Calculated properties

Compound  Space group  Case  Functional  Remark  Result  lab value
FeB  P-6m2  uniaxially strained by +1.5% along [1-100]  HSE12s  -  mean atomic volume 7.8 Å³ per atom  unstrained FeB (Pnma): volume 8.23 Å³/atom (300 K, diffraction)
PdTe  P63mc  -  WC  doubtful: it includes the strain energy of another functional's geometry  energy per atom referenced to the P63/mmc structure 277.7 meV per atom  -
ordered Sr0.5Ca0.5MoO4  I-4  -  BEEF-vdW  -  electron band mass 2.60 m_e  -
MgY2Ni9  R3m  +1.5% biaxial strain in the (10-10) plane  r²SCAN  doubtful  elastic strain energy 4.510 meV per atom; average in-plane stress (tensile positive) 3.460 GPa  -